Calculated properties

## KN3 [P4/mmm, no. 123], in the RbN3 lattice
PBEsol results
static dielectric constant κ: 11
observed: unstrained KN3 (I4/mcm): static permittivity = 6.9

## SnSi7C8 [P3m1]
PBEsol results
static dielectric constant κ: 11

## zincblende CdS, (001) biaxial strain, ε = +3%
r2SCAN+D4 results
static dielectric constant κ: 9
observed: unstrained CdS (P63mc): static permittivity = 9.5 (single crystal, surface-wave substrate)

## SnSiO4 [P21/c, no. 14], at 2 GPa
PBEsol results
static dielectric constant κ: 15

## SnGeO4 [Cmmm, no. 65], (001) biaxial strain, ε = -1%
PBEsol results
remark: doubtful
static dielectric constant κ: 13

## AlGaN2 [P3m1, no. 156]
PBEsol results
static dielectric constant κ: 10

## double perovskite WMgBa2O6 [Fm-3m, no. 225], (001) biaxial strain, ε = +1.6%
PBEsol results
static dielectric constant κ: 24
observed: unstrained WMgBa2O6 (perovskite, Fm-3m): static permittivity = 20 (ceramic, microwave frequency)

## Na5Cl4Br [R-3m, no. 166]
PBEsol results
static dielectric constant κ: 6

## Al2AsP [P-4m2], +3% uniaxial strain along [001], other dimensions held
LDA results
static dielectric constant κ: 11

## MgZnSi2O6 [R3]
PBEsol results
static dielectric constant κ: 11

## Ge3Si3N8 [P-6, no. 174]
PBE results
static dielectric constant κ: 9

## ZnMgPI [P3m1, no. 156]
PBEsol results
remark: doubtful
static dielectric constant κ: 13

## cubic MgO2, (110) biaxial strain, ε = -0.5%
LDA results
static dielectric constant κ: 6

## AlN [F-43m], -1.6% biaxial strain in the (001) plane
PBEsol results
static dielectric constant κ: 8
observed: AlN (F-43m): static permittivity = 8.07 (film, from the ellipsometric dielectric function)

## Zn2STe [P-4m2, no. 115], (001) biaxial strain, ε = -3%
PBE results
remark: doubtful
static dielectric constant κ: 11

## TiGeO4 [Pnc2], on the lattice of SnGeO4
PBE results
static dielectric constant κ: 53

## rocksalt MgSe [Fm-3m, no. 225]
PBEsol results
static dielectric constant κ: 17

## 2H-GaS, +1.5% strain along the [1-100] axis, no transverse cell relaxation
PBE+D3(BJ) results
static dielectric constant κ: 9
observed: unstrained GaS (P63/mmc): static permittivity = 8.63 (average over crystal directions)

## half-Heusler TaFeSb [F-43m]
PBE+U results
static dielectric constant κ: 37

## WSeTe [P63mc, no. 186]
PBE+D3(BJ) results
static dielectric constant κ: 16

## cubic perovskite TiSrO3, at 4 GPa
PBEsol results
remark: doubtful
static dielectric constant κ: 552
observed: TiSrO3 (perovskite, Pm-3m) at ambient pressure: static permittivity = 300 (298 K)

## fluorite-type MgF2
PBEsol results
static dielectric constant κ: 9
observed: MgF2 (P42/mnm): static permittivity = 5.1 (ceramic, hot-pressed)

## CdZnSSe [Pmm2]
PBEsol results
remark: doubtful
static dielectric constant κ: 10

## 3R-MoSe2 [R3m], +1% biaxial strain in the (0001) plane
PBE+D3(BJ) results
static dielectric constant κ: 15
observed: unstrained MoSe2 (P63/mmc): static permittivity = 20 (in the basal plane)

## rutile GeO2 [P42/mnm], +1% biaxial strain in the (001) plane, other dimensions held
PBE+D3(BJ)-ATM results
remark: doubtful
static dielectric constant κ: 16
observed: unstrained GeO2 (P42/mnm): static permittivity = 14.5 (single crystal, in the basal plane, infrared reflectance)

## B2CS [R3m, no. 160], at 4.5 GPa
PBEsol results
static dielectric constant κ: 10

## ZrCaO3 [P3m1, no. 156], (0001) biaxial strain, ε = -2%
LDA results
static dielectric constant κ: 16
observed: unstrained ZrCaO3 (orthorhombic perovskite, Pnma): static permittivity = 30

## MgS [P3m1, no. 156], (0001) biaxial strain, ε = -1%
r²SCAN results
static dielectric constant κ: 6
observed: unstrained MgS (rock salt, Fm-3m): static permittivity = 11

## InScN2 [R-3m, no. 166], +1.5% [0001] uniaxial strain
PBE results
static dielectric constant κ: 53

## β-Ge3N4 [P63/m, no. 176], starting from the P63 structure
PBEsol results
static dielectric constant κ: 10
observed: Ge3N4 (phase not stated): static permittivity = 6.5 (film)

## Al2Ga2SiO8 [C2/m, no. 12]
PBEsol results
static dielectric constant κ: 10

## Ti2CO2 [I-4m2, no. 119]
PBE+D3(BJ) results
remark: doubtful
static dielectric constant κ: 19